First-principles data

With SevenNet-0 (machine-learned potential), we obtain for YbCo2 [Fd-3m] (+2% biaxial strain in the (001) plane) a volume per atom of 15.1 Å³/atom. As measured, unstrained YbCo2 (Fd-3m) has a volume of 15.04 Å³/atom (diffraction).
Calculations on L12 TiCo₃ [Pm3̄m] (+1.5% biaxial strain in the (001) plane) with LDA (VWN) yield a density of electronic states g(E) within roughly 0.2 eV on either side of the Fermi level of 1.526 states/eV per atom, an avg. Fermi velocity v_F of 2.232 10⁵ m/s and a highest spin moment of any atom of 0.000 μB.
Calculations on TiPtRu2 [P4/mmm] with PET-OMat-S (machine-learned potential) (remark: without LO-TO splitting) yield a highest optical phonon frequency at Γ of 214 1/cm.
Calculations on InSbGeTe₄ [R3m] (+2% biaxial strain in the (0001) plane) with HSEsol+SOC yield a calculated energy band gap of 0.37 eV.